Measurements on AgTlSe2 (P-31m) find a volume of 28.01 Å³/atom (diffraction).
Task: estimate the PET-OMat-S (machine-learned potential) result for AgTlSe2 (space group I-42d, tetragonal).
Answer: volume 30.3 Å³ per atom

Task: estimate the PBEsol result for NaAu2N (space group P4/mmm, tetragonal).
Answer: volume 20.9 Å³ per atom